Computed values

Task: estimate the LDA result for L12 ScPt3 in Pm-3m, cubic.
Answer: density of states N(E) averaged over approximately EF ± 0.2 eV 0.657 states/eV per atom and average Fermi velocity 4.018 10⁵ m/s

Task: estimate the r2SCAN result for alpha-Hf.
Answer: density of states N(E) averaged over approximately EF ± 0.2 eV 0.666 states/eV per atom, Drude plasma energy ħω_p averaged over directions 4.283 eV, ħω_p,ab 4.225 eV, Drude plasma frequency for light polarized along c 4.397 eV, orientationally averaged ρλ figure of merit 14.08 10⁻¹⁶ Ω m² and in-plane ρ0 × λ (⊥ c) 15.08 10⁻¹⁶ Ω m²

Q: What does PBE give for rock-salt HfN in Fm-3m, cubic?
A: The density of states N(E) averaged over approximately EF ± 0.2 eV is 0.306 states/eV per atom and the average Fermi velocity is 10.91 10⁵ m/s.

Q: What does PBEsol give for Ta3Ni in Pm-3m, cubic (on the lattice of Mo3Ni)?
A: The density of states N(E) averaged over approximately EF ± 0.2 eV is 1.056 states/eV per atom, the average Fermi velocity is 4.102 10⁵ m/s and the maximum local spin moment is 0.000 μB.

Q: What does SCAN give for MoTaCN in P4/mmm, tetragonal?
A: The density of states N(E) averaged over approximately EF ± 0.2 eV is 0.579 states/eV per atom and the average Fermi velocity is 5.790 10⁵ m/s.

Task: estimate the r2SCAN result for rock-salt NbC.
Answer: density of states N(E) averaged over approximately EF ± 0.2 eV 0.351 states/eV per atom and average Fermi velocity 8.425 10⁵ m/s

Task: estimate the PBEsol result for HfTi2N3 in I4/mmm, tetragonal.
Answer: density of states N(E) averaged over approximately EF ± 0.2 eV 0.353 states/eV per atom, Hill-averaged shear modulus GH 181.9 GPa, modulus of elasticity (Hill average) 449.0 GPa, elastic stiffness constant C11 536.4 GPa, elastic stiffness constant C12 219.5 GPa and elastic stiffness constant C13 114.2 GPa

Task: estimate the r2SCAN result for Hf2InC MAX phase.
Answer: density of states N(E) averaged over approximately EF ± 0.2 eV 0.230 states/eV per atom

Q: What does PBEsol give for MgPd3 in Pm-3m, cubic (on the lattice of LaPd3)?
A: The density of states N(E) averaged over approximately EF ± 0.2 eV is 1.062 states/eV per atom, the average Fermi velocity is 2.814 10⁵ m/s, the Drude plasma energy ħω_p averaged over directions is 5.244 eV and the orientationally averaged ρλ figure of merit is 9.440 10⁻¹⁶ Ω m².

Q: What does LDA give for W3Nb in Pm-3m?
A: The density of states N(E) averaged over approximately EF ± 0.2 eV is 1.387 states/eV per atom and the average Fermi velocity is 3.654 10⁵ m/s.

Experiment gives Ti (P63/mmc) a plasma energy of 2.52 eV (Drude fit by eye to infrared optical constants).
Task: estimate the r2SCAN result for β-Ti.
Answer: density of states N(E) averaged over approximately EF ± 0.2 eV 2.219 states/eV per atom, average Fermi velocity 3.013 10⁵ m/s, Drude plasma energy ħω_p averaged over directions 5.963 eV, orientationally averaged ρλ figure of merit 4.801 10⁻¹⁶ Ω m² and energy with respect to the hexagonal close-packed structure 138.0 meV atom⁻¹

Task: estimate the PBEsol result for D022 VAl3 in I4/mmm (-2.4% uniaxial strain along [110], other dimensions held) (remark: doubtful).
Answer: density of states N(E) averaged over approximately EF ± 0.2 eV 0.196 states/eV per atom